Computed values

ordered CdS₀.₄Se₀.₄Te₀.₂ (R3m); DFT-PBEsol; Hill shear modulus 15.11 GPa; modulus of elasticity (Hill average) 41.31 GPa; elastic tensor component C11 73.32 GPa; elastic tensor component C12 44.44 GPa; elastic tensor component C13 37.02 GPa; elastic tensor component C33 83.11 GPa
SrHgC₂O₆ (R3̄); MACE-MPA-0 (machine-learned potential); Hill shear modulus 11.00 GPa; modulus of elasticity (Hill average) 31.37 GPa; elastic tensor component C11 102.9 GPa; elastic tensor component C12 85.38 GPa; elastic tensor component C13 55.86 GPa; elastic tensor component C33 71.83 GPa
Ni-Ag-Au compound Ni₈AgAu (P2/m); SevenNet-0 (machine-learned potential); Hill shear modulus 47.24 GPa; modulus of elasticity (Hill average) 128.2 GPa; frequency of the highest optical mode at Γ in the computed cell 305.2 cm^-1; mixing enthalpy with respect to R3̄m Ni₄Ag and R3̄m Ni₄Au -10.46 meV per atom; ν_VRH 0.357; polycrystalline longitudinal sound velocity 4.533 km s⁻¹
Be2Ge2P3Sb (C2); DFT-PBEsol; Hill shear modulus 56.40 GPa; modulus of elasticity (Hill average) 136.8 GPa; ν_VRH 0.213; polycrystalline longitudinal sound velocity 6.111 km s⁻¹; transverse elastic wave velocity in the polycrystal 3.690 km s⁻¹
La4Te2Se2HF3 (Cm); PET-MAD-S 1.6 (machine-learned potential); Hill shear modulus 37.29 GPa; modulus of elasticity (Hill average) 95.51 GPa; frequency of the highest optical mode at Γ in the computed cell 842.4 cm^-1; mixing enthalpy with respect to P6̄m2 La₂TeSeH₂ and P6̄m2 La₂TeSeF₂ 2.296 meV per atom; ν_VRH 0.281; polycrystalline longitudinal sound velocity 4.407 km s⁻¹
strontium indium oxide Sr₃InO (Pm3̄m); SevenNet-0 (machine-learned potential); Hill shear modulus 23.18 GPa; modulus of elasticity (Hill average) 59.84 GPa; elastic tensor component C11 71.66 GPa; elastic tensor component C12 35.63 GPa; elastic tensor component C44 27.44 GPa; ν_VRH 0.291
ZnInGaS₃Te (P1); PET-OMAD-S+D3(BJ) (machine-learned potential); Hill shear modulus 23.11 GPa; modulus of elasticity (Hill average) 58.98 GPa; frequency of the highest optical mode at Γ in the computed cell 336.3 cm^-1; ν_VRH 0.276; polycrystalline longitudinal sound velocity 3.944 km s⁻¹; transverse elastic wave velocity in the polycrystal 2.194 km s⁻¹
copper indium selenide CuInSe₂ (P3m1); DFT-PBEsol; Hill shear modulus 18.58 GPa; modulus of elasticity (Hill average) 50.49 GPa; E − E(I4̄2d) 60.80 meV per atom; ν_VRH 0.359; polycrystalline longitudinal sound velocity 3.808 km s⁻¹; transverse elastic wave velocity in the polycrystal 1.788 km s⁻¹; vs measured: CuInSe2 (I-42d): shear modulus = 21.81 GPa (polycrystal, 295 K, from pulse-echo speeds of sound), Poisson's ratio = 0.35 (polycrystal, 295 K, from pulse-echo speeds of sound); CuInSe2 (chalcopyrite, I-42d): Young's modulus = 68.8 GPa (ultrasound); CuInSe2 (diamond-like, I-42d): longitudinal speed of sound = 3.77 km/s (literature experiment), transverse speed of sound = 2.1 km/s (literature experiment)
La₂Sn₂S₃OCl₂ (Pm); MACE-MPA-0 (machine-learned potential); Hill shear modulus 8.80 GPa; modulus of elasticity (Hill average) 21.99 GPa; ν_VRH 0.250; polycrystalline longitudinal sound velocity 2.659 km s⁻¹; transverse elastic wave velocity in the polycrystal 1.535 km s⁻¹; Debye temperature (elastic) 161.4 K
calcium copper silicide CaCu₂Si (R3̄m); PET-MAD-S 1.6 (machine-learned potential); Hill shear modulus 43.79 GPa; modulus of elasticity (Hill average) 110.1 GPa; elastic tensor component C11 194.4 GPa; elastic tensor component C12 48.07 GPa; elastic tensor component C13 26.93 GPa; elastic tensor component C33 114.3 GPa
Hf3TiRh4As4 (P-43m); PET-OMAD-S (machine-learned potential); Hill shear modulus 58.61 GPa; modulus of elasticity (Hill average) 157.0 GPa; frequency of the highest optical mode at Γ in the computed cell 251.9 cm^-1; mixing enthalpy with respect to F4̄3m TiRhAs and F4̄3m HfRhAs 4.033 meV per atom; ν_VRH 0.339; polycrystalline longitudinal sound velocity 4.883 km s⁻¹
Sc-Ti-Pt-Ga compound ScTiPtGa (P4mm); MACE-MPA-0 (machine-learned potential); Hill shear modulus 40.35 GPa; modulus of elasticity (Hill average) 107.8 GPa; elastic tensor component C11 141.0 GPa; elastic tensor component C12 70.10 GPa; elastic tensor component C13 107.8 GPa; elastic tensor component C33 165.8 GPa
K2InH5 (P4/mmm); DFT (LDA); Hill shear modulus 12.76 GPa; modulus of elasticity (Hill average) 31.91 GPa; elastic tensor component C11 40.56 GPa; elastic tensor component C12 1.56 GPa; elastic tensor component C13 11.11 GPa
InCdBiBr4Cl2 (C2); PET-OMAD-S (machine-learned potential); Hill shear modulus 5.40 GPa; modulus of elasticity (Hill average) 14.70 GPa; frequency of the highest optical mode at Γ in the computed cell 196.4 cm^-1; mixing enthalpy with respect to P312 InCdBiCl₆ and P312 InCdBiBr₆ 1.035 meV per atom; ν_VRH 0.362; polycrystalline longitudinal sound velocity 2.338 km s⁻¹
Ca-Mg-In compound CaMgIn₂ (Fm3̄m); DFT-PBEsol; Hill shear modulus 21.03 GPa; modulus of elasticity (Hill average) 54.01 GPa; elastic tensor component C11 61.58 GPa; elastic tensor component C12 31.72 GPa; elastic tensor component C44 26.46 GPa; ν_VRH 0.284
HfZr2N3 (P-6m2); PET-MAD-S 1.6 (machine-learned potential); Hill shear modulus 170.7 GPa; modulus of elasticity (Hill average) 411.1 GPa; elastic tensor component C11 470.3 GPa; elastic tensor component C12 98.07 GPa; elastic tensor component C13 107.8 GPa; elastic tensor component C33 520.8 GPa
calcium magnesium copper arsenide Ca₃Mg₂Cu₂As₄ (P3̄m1); PET-OMat-S+D3(BJ) (machine-learned potential); Hill shear modulus 43.67 GPa; modulus of elasticity (Hill average) 106.5 GPa; elastic tensor component C11 143.1 GPa; elastic tensor component C12 45.10 GPa; elastic tensor component C13 34.22 GPa; elastic tensor component C33 81.18 GPa
ordered Zn₀.₄Cd₀.₆S₀.₄Te₀.₆ (Imm2); Stillinger-Weber (force field); Hill shear modulus 26.63 GPa; modulus of elasticity (Hill average) 68.99 GPa; frequency of the highest optical mode at Γ in the computed cell 410.6 cm^-1; mixing enthalpy with respect to Imm2 Cd₅S₂Te₃ and Imm2 Zn₅S₂Te₃ -1.435 meV per atom; ν_VRH 0.295; polycrystalline longitudinal sound velocity 4.098 km s⁻¹
MgCu2SnSSe3 (Cm); PET-OMat-S (machine-learned potential); Hill shear modulus 21.09 GPa; modulus of elasticity (Hill average) 56.14 GPa; ν_VRH 0.331; polycrystalline longitudinal sound velocity 4.204 km s⁻¹; transverse elastic wave velocity in the polycrystal 2.114 km s⁻¹; Debye temperature (elastic) 245.7 K
Sc₄SbS₄ (I4/m); SevenNet-0 (machine-learned potential); Hill shear modulus 29.70 GPa; modulus of elasticity (Hill average) 77.47 GPa; elastic tensor component C11 113.6 GPa; elastic tensor component C12 35.24 GPa; elastic tensor component C13 37.06 GPa; elastic tensor component C33 153.2 GPa
Ba₃GeN (Pm3̄m); PET-OMAD-S (machine-learned potential); Hill shear modulus 16.76 GPa; modulus of elasticity (Hill average) 43.18 GPa; elastic tensor component C11 54.05 GPa; elastic tensor component C12 24.02 GPa; elastic tensor component C44 18.03 GPa; ν_VRH 0.288
barium silver germanide BaAg₂Ge₃ (P6/mmm); PET-OMat-S (machine-learned potential); Hill shear modulus 21.77 GPa; modulus of elasticity (Hill average) 57.58 GPa; elastic tensor component C11 82.50 GPa; elastic tensor component C12 39.65 GPa; elastic tensor component C13 33.72 GPa; elastic tensor component C33 109.8 GPa
magnesium silver vanadium oxide MgAgVO₄ (I4̄); PET-OMat-S (machine-learned potential); Hill shear modulus 18.22 GPa; modulus of elasticity (Hill average) 48.54 GPa; elastic tensor component C11 71.56 GPa; elastic tensor component C12 43.50 GPa; elastic tensor component C13 35.77 GPa; elastic tensor component C33 63.62 GPa
Ti2VBi (P4/mmm); PET-OMat-S (machine-learned potential); Hill shear modulus 39.77 GPa; modulus of elasticity (Hill average) 106.2 GPa; elastic tensor component C11 165.7 GPa; elastic tensor component C12 82.06 GPa; elastic tensor component C13 72.19 GPa; elastic tensor component C33 178.8 GPa
ordered CdS₀.₂Se₀.₈ (R3m); PET-OMat-S (machine-learned potential); Hill shear modulus 15.56 GPa; modulus of elasticity (Hill average) 41.93 GPa; elastic tensor component C11 71.08 GPa; elastic tensor component C12 35.10 GPa; elastic tensor component C13 30.72 GPa; elastic tensor component C33 76.49 GPa
ScPtPd2 (P4/mmm); PET-OMat-S (machine-learned potential); Hill shear modulus 61.64 GPa; modulus of elasticity (Hill average) 163.6 GPa; elastic tensor component C11 206.8 GPa; elastic tensor component C12 142.4 GPa; elastic tensor component C13 129.5 GPa; elastic tensor component C33 203.8 GPa
V-Pt-Al compound V₆PtAl (Pm3̄); PET-MAD-S 1.6 (machine-learned potential); Hill shear modulus 74.65 GPa; modulus of elasticity (Hill average) 196.3 GPa; elastic tensor component C11 313.4 GPa; elastic tensor component C12 108.8 GPa; elastic tensor component C44 60.32 GPa; ν_VRH 0.315
barium strontium antimonide BaSr₂Sb₂ (P3̄m1); DFT-PBEsol (remark: doubtful: it relaxed to a cell whose proportions differ from the given one's by over 8%); Hill shear modulus 14.95 GPa; modulus of elasticity (Hill average) 38.35 GPa; ν_VRH 0.282; polycrystalline longitudinal sound velocity 3.230 km s⁻¹; transverse elastic wave velocity in the polycrystal 1.779 km s⁻¹; Debye temperature (elastic) 173.9 K
Zr-Cu-Al compound Zr₂CuAl (I4/mmm); PET-MAD-S 1.6 (machine-learned potential); Hill shear modulus 32.76 GPa; modulus of elasticity (Hill average) 89.04 GPa; elastic tensor component C11 138.2 GPa; elastic tensor component C12 66.72 GPa; elastic tensor component C13 109.5 GPa; elastic tensor component C33 140.0 GPa
magnesium beryllium mercury sulfide Mg₂BeHgS₄ (R3m); PET-OMat-S (machine-learned potential); Hill shear modulus 19.03 GPa; modulus of elasticity (Hill average) 51.46 GPa; elastic tensor component C11 79.65 GPa; elastic tensor component C12 45.03 GPa; elastic tensor component C13 39.53 GPa; elastic tensor component C33 118.8 GPa
LiInP (P-3m1); PET-OMat-S (machine-learned potential); Hill shear modulus 30.78 GPa; modulus of elasticity (Hill average) 75.50 GPa; elastic tensor component C11 90.75 GPa; elastic tensor component C12 20.69 GPa; elastic tensor component C13 23.68 GPa; elastic tensor component C33 96.46 GPa
francium cadmium iodide FrCdI₃ (Pm3̄m); PET-MAD-S 1.6 (machine-learned potential); Hill shear modulus 11.21 GPa; modulus of elasticity (Hill average) 28.63 GPa; elastic tensor component C11 39.98 GPa; elastic tensor component C12 12.18 GPa; elastic tensor component C44 9.70 GPa; frequency of the highest optical mode at Γ in the computed cell 108.7 cm^-1